- TaSn2PtS8 (P2/m, No. 10), +1% biaxial (001) strain at constant perpendicular cell length: DFT (LDA) calculated band gap E_g 0.00 eV
- copper aluminate spinel: DFT-PBEsol DOS near E_F (about ±0.4 eV) 0.486 states/eV per atom, DOS spin polarization near E_F -69.21 %, largest single-site spin moment (m_max) 0.635 Bohr magnetons
- Mn2CoGe (F-43m, No. 216), at 8 gigapascals: mBEEF (remark: doubtful: the run may have ended in a false, metastable or unconverged electronic or spin state) DOS near E_F (about ±0.2 eV) 1.158 states/eV per atom, mean carrier speed at the Fermi energy 2.437 10⁵ m/s, DOS spin polarization near E_F -60.08 %, largest single-site spin moment (m_max) 3.194 Bohr magnetons
- ordered Mg0.5Zn0.5O (C2/m, No. 12), at 8 gigapascals: DFT-r2SCAN calculated minimum direct energy gap 3.161 eV; vs measured: Mg0.5Zn0.5O (alloy, P63mc): band gap = 4.5 eV (film)